Simulation summary

LuSc2Ir2Ga3 (space group P3m1) | DFT (PBE) | mean atomic volume: 18.6 A^3/atom
alpha-As₂Te₃ (space group C2/m, #12) | DFT (r2SCAN) | mean atomic volume: 30.8 A^3/atom; vs measured: volume = 28.45 Å³/atom (diffraction)
H2 Mo1 (space group P6₃mc, #186) | DFT (r2SCAN) | mean atomic volume: 6.9 A^3/atom
Cl1 Li1 O4 (space group F4̄3m, #216) | DFT (r2SCAN) | mean atomic volume: 19.5 A^3/atom; vs measured: Cl1 Li1 O4 (Pnma): volume = 11.91 Å³/atom (173 K, diffraction)
Rb4Pb3P4S15 (space group P1) | DFT (r2SCAN) | mean atomic volume: 29.5 A^3/atom
Cs2 In5 Ni3 Tl2 (space group P6/mmm, #191), treated as non-magnetic | DFT (r2SCAN) | mean atomic volume: 31.3 A^3/atom
Au5 Cs7 O2 (space group Immm, #71) | DFT (PBE) | mean atomic volume: 38.2 A^3/atom; vs measured: volume = 35.40 Å³/atom (diffraction)
Cr1 Li3 O5 Tc1 (space group P1, #1) | r2SCAN+rVV10 | mean atomic volume: 8.6 A^3/atom
NdNi2Si2 (space group I4/mmm) | DFT (r2SCAN) | mean atomic volume: 15.6 A^3/atom; vs measured: volume = 15.53 Å³/atom (diffraction)
Be2As2O7 (space group P-31m) | r2SCAN+rVV10 | mean atomic volume: 11.1 A^3/atom
F6 K3 Ti1 (space group P2₁/c, #14) | r2SCAN+U | mean atomic volume: 16.8 A^3/atom
Ac1 O6 Ra2 Ta1 (space group I4/m, #87) | DFT (r2SCAN) | mean atomic volume: 17.4 A^3/atom
Pt5 Sb1 Si1 (space group P4/mmm, #123) | DFT (r2SCAN) | mean atomic volume: 16.1 A^3/atom
CrAs2O7 (space group C2/c) | r2SCAN+U | mean atomic volume: 12.8 A^3/atom
Ni4 Ta1 Ti1 (space group P4/mmm, #123) | DFT (r2SCAN) | mean atomic volume: 12.6 A^3/atom
Li1 Na1 S3 Si1 (space group Pna2₁, #33) | r2SCAN+rVV10 | mean atomic volume: 21.2 A^3/atom
Ce2 Co3 Si5 (space group Ibam, #72) | DFT (r2SCAN) | mean atomic volume: 15.1 A^3/atom
Co2 O13 Ta4 (space group C2/m, #12) | r2SCAN+U | mean atomic volume: 13.1 A^3/atom
N4 Nb3 O2 Rb1 (space group C2/m, #12) | r2SCAN+rVV10 | mean atomic volume: 15.2 A^3/atom
Ba1 Bi1 Sb1 (space group P2₁/m, #11) | DFT (r2SCAN) | mean atomic volume: 37.4 A^3/atom
B4 Ga3 Li3 O12 (space group I4̄3d, #220) | DFT (r2SCAN) | mean atomic volume: 12.8 A^3/atom
Nd1 O4 Ta1 (space group Cmcm, #63) | DFT (PBE) | mean atomic volume: 14.5 A^3/atom; vs measured: Nd1 O4 Ta1 (C2/c): volume = 13.06 Å³/atom (diffraction)
InSbF6 (space group R-3) | r2SCAN+rVV10 | mean atomic volume: 15.3 A^3/atom
As4 Cu2 Nb3 (space group R3m, #160) | DFT (r2SCAN) | mean atomic volume: 16.8 A^3/atom
ordered Zr₀.₅Ti₀.₅Ga (space group P4/mmm, #123) | DFT (r2SCAN) | mean atomic volume: 17.1 A^3/atom
ordered GaSe₀.₅S₀.₅ (space group P6₃mc, #186) | DFT (r2SCAN) | mean atomic volume: 24.1 A^3/atom
B2 H7 K1 (space group Iba2, #45) | DFT (r2SCAN) | mean atomic volume: 10.7 A^3/atom
As8 Mn1 Te1 (space group Pc, #7) | DFT (r2SCAN) | mean atomic volume: 25.6 A^3/atom
Bi1 Li3 (space group P6₃/mmc, #194) | DFT (r2SCAN) | mean atomic volume: 21.1 A^3/atom
Al2 Au1 Ge1 Sr1 (space group I4mm, #107) | DFT (r2SCAN) | mean atomic volume: 20.9 A^3/atom
Bi2 Ni1 (space group C2/m, #12) | r2SCAN+rVV10 | mean atomic volume: 24.0 A^3/atom
Cs1 F6 Nb1 (space group P6₃mc, #186) | DFT (PBE) | mean atomic volume: 38.2 A^3/atom; vs measured: Cs1 F6 Nb1 (R-3): volume = 18.22 Å³/atom (diffraction)